As measured, YAsO4 (I41/amd) has a density of 4.87 g/cm³ (chernovite) and a = 7.044, c = 6.248 Å (zircon). Within GGA-PBEsol, zircon-type YAsO4 (I41/amd) is found to have a crystallographic density Dx of 4.815 g/cm3, an average nearest-neighbour interatomic distance of 1.805 Å, an a of 7.064 Å, a c-axis length of 6.298 Å and an average nearest-neighbor distance at the 4-coordinate As site of 1.709 Å.
Experimentally, Ti2InC (P63/mmc) has a density of 6.2 g/cm³ (theoretical density from lattice parameters) and a = 3.133, c = 14.1 Å (211 MAX phase, hexagonal, powder, 300 K, synchrotron XRD). Within GGA-PBEsol, hexagonal Ti₂InC (P6₃/mmc) is found to have a crystallographic density Dx of 6.299 g/cm3, an average nearest-neighbour interatomic distance of 2.330 Å, an a of 3.108 Å, a c-axis length of 14.03 Å and an average nearest-neighbor distance at the 12-coordinate In site of 3.054 Å.
cubic Sc₄Se₃N (Pm3̄m) was studied in GGA-PBEsol, where its crystallographic density Dx equals 5.074 g/cm3, its average nearest-neighbour interatomic distance equals 2.602 Å, its a equals 5.204 Å, its average distance between Se and its 6 nearest neighbours equals 2.602 Å and its average distance between N and its 6 nearest neighbours equals 2.602 Å.
cubic BaSr₃S₄ (Pm3̄m) was studied in GGA-PBEsol, where its crystallographic density Dx equals 3.906 g/cm3, its average nearest-neighbour interatomic distance equals 3.039 Å, its a equals 6.079 Å, its average distance between Ba and its 6 nearest neighbours equals 3.039 Å and its average distance between Sr and its 6 nearest neighbours equals 3.039 Å.
Within GGA-PBEsol, cubic HfPdSi (F4̄3m) is found to have a crystallographic density Dx of 9.631 g/cm3, an average nearest-neighbour interatomic distance of 2.598 Å, an a of 5.999 Å and an average nearest-neighbor distance at the 4-coordinate Si site of 2.598 Å.
Within GGA-PBEsol, trigonal TaVN (P3m1) is found to have a crystallographic density Dx of 11.53 g/cm3, an average nearest-neighbour interatomic distance of 2.049 Å, an a of 2.985 Å, a c-axis length of 4.592 Å and an average nearest-neighbor distance at the 3-coordinate V site of 2.004 Å.
Within GGA-PBEsol, tetragonal Hf₂MoC₂N (I4mm) is found to have a crystallographic density Dx of 12.10 g/cm3, an average nearest-neighbour interatomic distance of 2.215 Å, an a of 3.151 Å, a c-axis length of 13.58 Å and an average nearest-neighbor distance at the 6-coordinate Mo site of 2.242 Å.
Within r²SCAN, tetragonal ZrF₂ (I4/mmm) is found to have a crystallographic density Dx of 5.636 g/cm3, an average nearest-neighbour interatomic distance of 2.323 Å, an a of 3.968 Å, a c-axis length of 4.837 Å and an average nearest-neighbor distance at the 6-coordinate F site of 2.355 Å.
trigonal AgNiAl₃ (P3m1) was studied in GGA-PBEsol, where its crystallographic density Dx equals 5.373 g/cm3, its average nearest-neighbour interatomic distance equals 2.473 Å, its a equals 4.166 Å, its c-axis length equals 5.089 Å and its average nearest-neighbor distance at the 11-coordinate Ag site equals 2.696 Å.
cubic CaZn₃O₄ (P4̄3m) was studied in GGA-PBEsol, where its crystallographic density Dx equals 4.826 g/cm3, its average nearest-neighbour interatomic distance equals 2.012 Å, its a equals 4.692 Å and its average nearest-neighbor distance at the 4-coordinate Ca site equals 2.178 Å.
In experiments on AlRu (B2, Pm-3m), the density is 7.95 g/cm³. AlRu (P63/mmc) was studied in GGA-PBEsol, where its crystallographic density Dx equals 7.748 g/cm3, its average nearest-neighbour interatomic distance equals 2.549 Å, its a equals 2.855 Å, its c-axis length equals 7.777 Å and its average nearest-neighbor distance at the 12-coordinate Ru site equals 2.702 Å.
As measured, unstrained InP (F-43m) has a density of 4.8 g/cm³ (given as specific gravity). zinc-blende InP (F4̄3m) ([001] axis strained uniaxially by -0.75%) was studied in GGA-PBEsol, where its crystallographic density Dx equals 4.776 g/cm3, its average nearest-neighbour interatomic distance equals 2.544 Å, its shortest In–neighbor distance in the first coordination shell equals 2.544 Å, its first-shell In bond distance (max.) equals 2.544 Å and its mean transverse strain ε_trans equals 0.272 %.
Within GGA-PBEsol, BaSrAl8 (Cmmm) is found to have a crystallographic density Dx of 3.271 g/cm3, an average nearest-neighbour interatomic distance of 2.806 Å, a lattice constant b of 11.24 Å, an average distance between Sr and its 16 nearest neighbours of 3.502 Å and an average distance between Ba and its 16 nearest neighbours of 3.504 Å.
In the lab, Na2Se (Fm-3m) shows a density of 2.62 g/cm³ (298 K) and a = 6.809 Å (antifluorite). Within GGA-PBEsol, antifluorite Na₂Se is found to have a crystallographic density Dx of 2.664 g/cm3, an average nearest-neighbour interatomic distance of 2.935 Å, an a of 6.779 Å and an average nearest-neighbor distance at the 8-coordinate Se site of 2.935 Å.
In the lab, Sr (Fm-3m) shows a density of 2540 kg/m³ (293 K) and a = 6.084 Å (ccp, 298 K). fcc Sr was studied in GGA-PBEsol, where its crystallographic density Dx equals 2.807 g/cm3, its average nearest-neighbour interatomic distance equals 4.185 Å, its a equals 5.918 Å and its average nearest-neighbor distance at the 12-coordinate Sr site equals 4.185 Å.
Within GGA-PBEsol, tetragonal Li₂ClF (P4/mmm) is found to have a crystallographic density Dx of 2.242 g/cm3, an average nearest-neighbour interatomic distance of 2.297 Å, an average distance between Cl and its 6 nearest neighbours of 2.330 Å and an average distance between F and its 6 nearest neighbours of 2.330 Å.
tetragonal TaRuRhCu (P4mm) was studied in r²SCAN, where its crystallographic density Dx equals 13.13 g/cm3, its average nearest-neighbour interatomic distance equals 2.624 Å, its a equals 3.154 Å, its c-axis length equals 5.701 Å and its average nearest-neighbor distance at the 8-coordinate Cu site equals 2.612 Å.
Experimentally, BAs (F-43m) has a density of 5.22 g/cm³. orthorhombic BAs (Fmm2) was studied in rev-vdW-DF2, where its crystallographic density Dx equals 3.736 g/cm3, its average nearest-neighbour interatomic distance equals 1.957 Å, its a equals 3.396 Å, its c-axis length equals 5.865 Å and its average nearest-neighbor distance at the 3-coordinate As site equals 1.958 Å.
tetragonal Mg₂STe (P4̄m2) was studied in GGA-PBEsol, where its crystallographic density Dx equals 3.150 g/cm3, its average nearest-neighbour interatomic distance equals 2.557 Å, its a equals 4.293 Å, its c-axis length equals 5.957 Å and its average nearest-neighbor distance at the 4-coordinate Mg site equals 2.619 Å.
As measured, Ag3Sb (dyscrasite, Pmm2) has a density of 9.72 g/cm³ (calculated from X-ray cell). Within GGA-PBEsol, trigonal Ag₃Sb (P3̄m1) is found to have a crystallographic density Dx of 9.673 g/cm3, an average nearest-neighbour interatomic distance of 2.873 Å, an a of 3.085 Å, a c-axis length of 9.276 Å and an average nearest-neighbor distance at the 12-coordinate Sb site of 3.057 Å.
As measured, NiTe (P63/mmc) has a density of 8.08 g/cm³ (NiAs type, powder, pycnometry) and a = 3.95, c = 5.36 Å (NiAs type). NiAs-type NiTe (P6₃/mmc) was studied in GGA-PBEsol, where its crystallographic density Dx equals 8.742 g/cm3, its average nearest-neighbour interatomic distance equals 2.612 Å, its a equals 3.971 Å, its c-axis length equals 5.182 Å and its average nearest-neighbor distance at the 6-coordinate Ni site equals 2.619 Å.
Experimentally, TaCo3 (Pm-3m) has a density of 12.25 g/cm³ (α, Cu3Au type, X-ray density, metastable phase, X-ray diffraction) and a = 3.647 Å (α, fcc). Within GGA-PBEsol, γ′-TaCo₃ is found to have a crystallographic density Dx of 12.87 g/cm3, an average nearest-neighbour interatomic distance of 2.537 Å, an a of 3.587 Å and an average nearest-neighbor distance at the 12-coordinate Co site of 2.537 Å.
Within r²SCAN, tetragonal TlBiSe₂ (I4/mcm) is found to have a crystallographic density Dx of 7.734 g/cm3, an average nearest-neighbour interatomic distance of 3.013 Å, an a of 8.112 Å, a c-axis length of 7.457 Å and an average nearest-neighbor distance at the 4-coordinate Bi site of 2.853 Å.
Within GGA-PBEsol, cubic Ca₄SO₃ (Pm3̄m) is found to have a crystallographic density Dx of 3.095 g/cm3, an average nearest-neighbour interatomic distance of 2.526 Å, an a of 5.052 Å, an average distance between S and its 6 nearest neighbours of 2.526 Å and an average distance between O and its 6 nearest neighbours of 2.526 Å.
As measured, unstrained SrCl2 (Fm-3m) has a density of 3.05 g/cm³ (288 to 298 K). Within GGA-PBEsol, cubic SrCl₂ ((001) plane strained biaxially by +3%) is found to have a crystallographic density Dx of 3.066 g/cm3, an average nearest-neighbour interatomic distance of 3.034 Å, a shortest Cl–neighbor distance in the first coordination shell of 3.034 Å, a first-shell Cl bond distance (max.) of 3.034 Å and an εzz (z normal to the (001) plane) of -1.561 %.
When YS (Fm-3m) is measured, the density is 4.95 g/cm³ (cubic, theoretical density) and a = 5.466 Å (NaCl type). Within GGA-PBEsol, rock-salt YS (Fm3̄m) is found to have a crystallographic density Dx of 4.937 g/cm3, an average nearest-neighbour interatomic distance of 2.730 Å, an a of 5.460 Å and an average nearest-neighbor distance at the 6-coordinate S site of 2.730 Å.
Measurements on NiGa (Pm-3m) find a = 2.886 Å (diffraction). B2 NiGa (Pm-3m) was studied in GGA-PBEsol, where its crystallographic density Dx equals 8.993 g/cm3, its average nearest-neighbour interatomic distance equals 2.488 Å, its a equals 2.873 Å and its average nearest-neighbor distance at the 8-coordinate Ga site equals 2.488 Å.
In the lab, TiNiSn (F-43m) shows a density of 7.14 g/cm³ (AgAsMg type, powder, X-ray density) and a = 5.94 Å (half-Heusler). half-Heusler TiNiSn was studied in GGA-PBEsol, where its crystallographic density Dx equals 7.398 g/cm3, its average nearest-neighbour interatomic distance equals 2.542 Å, its a equals 5.870 Å and its average nearest-neighbor distance at the 4-coordinate Sn site equals 2.542 Å.
Experimentally, NbGa3 (I4/mmm) has a = 3.79, c = 8.74 Å (diffraction). Within GGA-PBEsol, TiAl3-type NbGa₃ is found to have a crystallographic density Dx of 8.128 g/cm3, an average nearest-neighbour interatomic distance of 2.668 Å, an a of 3.772 Å, a c-axis length of 8.673 Å and an average nearest-neighbor distance at the 12-coordinate Ga site of 2.805 Å.
In experiments on BaFCl (P4/nmm), the density is 4.51 g/cm³ (tetragonal, 291 K) and a = 4.38, c = 7.23 Å (E01 type, X-ray diffraction). Within GGA-PBEsol, matlockite-type BaFCl (P4/nmm) is found to have a crystallographic density Dx of 4.663 g/cm3, an average nearest-neighbour interatomic distance of 2.815 Å, an a of 4.359 Å, a c-axis length of 7.189 Å and an average nearest-neighbor distance at the 4-coordinate Ba site of 2.635 Å.
Measurements on CuI (P63mc) find a = 4.31 Å (hP4). Measurements on CuI (marshite, F-43m) find a density of 5.63 g/cm³. Within GGA-PBEsol, wurtzite CuI is found to have a crystallographic density Dx of 6.028 g/cm3, an average nearest-neighbour interatomic distance of 2.571 Å, an a of 4.190 Å, a c-axis length of 6.901 Å and an average nearest-neighbor distance at the 4-coordinate I site of 2.573 Å.
In experiments on ZrW2 (Fd-3m), the density is 14.31 g/cm³ (Cu2Mg type) and a = 7.621 Å (C15). Within GGA-PBEsol, ZrW2 (Fd-3m) is found to have a crystallographic density Dx of 14.01 g/cm3, an average nearest-neighbour interatomic distance of 2.834 Å, an a of 7.579 Å and an average nearest-neighbor distance at the 6-coordinate W site of 2.679 Å.